| compound | space group | case | method | remark | result | observed |
|---|---|---|---|---|---|---|
| Pt₃Ru | I4/mmm, no. 139 | - | r²SCAN | - | DOS near EF (about ±0.2 eV) 1.253 states/eV per atom; average band velocity magnitude at EF 3.771 10⁵ m/s; direction-averaged ωp 6.402 eV; Drude plasma frequency for light polarized in the basal plane 7.112 eV; intraband plasma energy for polarisation parallel to the c axis 4.670 eV; (ρλ)_avg over directions 5.958 10⁻¹⁶ Ω m² | - |
| Li₂RbCsSe₂ | P4mm, no. 99 | with the lattice vectors of CsRbLi₂S₂ | HSE06 | - | calculated lowest direct bandgap 3.506 eV | - |
| Cu₂MgSiSe₄ | Pmn2₁, no. 31 | +2.4% uniaxial strain parallel to [010] | r²SCAN | - | lattice parameter a 7.877 Å; unit-cell edge length b 6.945 Å; length of lattice vector c 6.483 Å; ρ_calc 4.639 g/cm^3; mean distance to the closest neighbouring atom 2.363 Å; shortest Mg nearest-neighbour distance 2.569 Å | Cu2MgSiSe4 (Pmn21): a = 7.953, b = 6.797, c = 6.507 Å (293 K, diffraction, on the paper's own axes); unstrained Cu2MgSiSe4 (orthorhombic, Pmn21): density = 4.676 g/cm³ (single crystal, calculated from X-ray cell) |
| Sn₈Au₂PdNi | I4/mmm, no. 139 | - | HSE06 | - | DOS near EF (about ±0.4 eV) 0.364 states/eV per atom; Voigt–Reuss–Hill shear modulus 7.28 GPa; Young's modulus E in the Hill approximation 21.20 GPa; maximum zone-centre phonon frequency ω_max of the modelled cell 156.1 cm-1; enthalpy of mixing ΔH_mix from the P4/mmm end members PdAuSn₄ and NiAuSn₄ -2.249 meV/atom; νH 0.456 | - |
| Al₂Pt₃Ca | P6/mmm, no. 191 | - | r²SCAN | - | volume 17.6 A^3/atom | - |
| GaBAs₂ | R3m, no. 160 | P = 7.5 GPa | PBEsol | without LO-TO splitting | top zone-centre optical mode 676 cm-1 | - |
| MgCu₂SiS₃Te | Cm, no. 8 | - | HISS | - | volume 20.8 A^3/atom | - |
| ordered In₀.₅Ga₀.₅P | C2/m, no. 12 | - | HSE06 | doubtful: this method may have relaxed the cell to another structure than the given one | DOS near EF (about ±0.4 eV) 0.402 states/eV per atom; maximum zone-centre phonon frequency ω_max of the modelled cell 279.4 cm-1 | - |
| PbO2 | C2/m | +3% uniaxial strain along [010], other dimensions held | HSE06 | - | energy relative to the unstrained structure 10.42 meV/atom; longitudinal stress in uniaxial tension (+) or compression (−) 7.206 GPa | - |
| BiIn₂RbI₆ | R3, no. 146 | - | HSE06 | - | volume 50.2 A^3/atom | - |
| NbAg₃Se₄ | P-43m, no. 215 | - | PET-MAD-S 1.6+D3(BJ) (machine-learned potential) | - | bulk modulus B 20 GPa | - |
| PbZr₄Ge | Imma, no. 74 | - | HISS | - | calculated VBM–CBM gap 0.00 eV | - |